Compound; Space group; System; measured; Method; Remark; Volume [Å³ per atom]
monoclinic BaBiO3; C2/m, no. 12; biaxially strained by +2% in the (001) plane; unstrained BaBiO3 (C2/m): volume 16.51 Å³/atom (diffraction); HSE12s; -; 16.5
Cu2CdSiSeTe3; Cm, no. 8; -; -; hybrid DFT (HSE06); -; 26.8
PdAuAgIn; I-4m2, no. 119; -; -; DFT (r2SCAN); -; 17.4
RbGaPH; P3m1, no. 156; -; -; DFT (LDA); -; 20.1
In4AlP5; Imm2; -; -; GFN1-xTB (tight binding); -; 25.3
SrSeF6; C2/m, no. 12; -; -; DFT-PBEsol; doubtful; 19.3
InGaAsSb; Pmm2, no. 25; -; -; CHGNet 0.3.0 (machine-learned potential); -; 29.7
MgCd5S3Se3; P3m1, no. 156; -; -; DFT-PBEsol; -; 26.0